crystal, space group, case, functional, result, experiment
Mg2CdBi2, P3m1, -, DFT (PBEsol), formation energy from the elements -0.14 eV per atom, -
Ag2SrI4, R3m, -, r²SCAN+rVV10, V/N 38.6 Å^3/atom, -
MnRhAs, P4/nmm, -, DFT (PBE), formation energy from the elements -0.27 eV per atom, -
YNi3Be, Pm-3m, -, r2SCAN meta-GGA, formation energy from the elements -0.19 eV per atom, -
Sc5SnS4, R-3m, spin-unpolarized, DFT (PBE), V/N 19.3 Å^3/atom, -
BaSe2, C2/c, -, "derived from diffusion Monte Carlo on cohesion (with LDA's fixed nodes, against r²SCAN+rVV10)", decrease in E_coh on going to DMC 0.17 eV per atom, -
CoGeO3, C2/c, -, r²SCAN+rVV10, formation energy from the elements -1.58 eV per atom, -
EuAu4Cd2, I4/mmm, -, r2SCAN meta-GGA, theoretical density 13.36 g/cm3; decomposition energy (negative if stable) -54 meV atom⁻¹; cohesion energy 3.10 eV per atom; density of states at the Fermi level 0.38 per eV per atom, -
Lu4V3MoO14, R-3m, -, r²SCAN+U, magnetization M 0.23 Bohr magnetons per atom, -
RbGeCl3, R3c, -, rev-vdW-DF2, V/N 29.5 Å^3/atom, RbGeCl3 (P21/m): volume 30.86 Å³/atom (diffraction)
BeCO3, P3121, "gap: HSE06, wavelength: 589, thickness: 500", "r²SCAN with independent particles and HSE06's gap, at 589 nm", n at 589 nm (for ħω < direct Eg) 1.65; birefringence at 589 nm (if below the direct band gap) 0.000, -
Mn7O12, P-1, -, DFT (PBE), maximum on-site magnetic moment 3.53 μ_B; saturation magnetization 0.00 T; unsigned degree of spin polarisation at EF 0.0 %; energy of the lowest non-ferromagnetic order relative to the ferromagnetic state -98 meV per magnetic atom, -
RuVO2F6, Pc, -, r²SCAN+U, theoretical density 3.88 g/cm3, -
Tl2AgScF6, P-4m2, -, r2SCAN meta-GGA, formation energy from the elements -2.69 eV per atom, -
Zr3AlN, Cmcm, -, r2SCAN meta-GGA, theoretical density 5.97 g/cm3; decomposition energy (negative if stable) -46 meV atom⁻¹; cohesion energy 6.19 eV per atom; density of states at the Fermi level 0.51 per eV per atom, -
CoB2O3F2, Cm, -, r²SCAN+U+rVV10, calculated bandgap energy 3.93 eV, -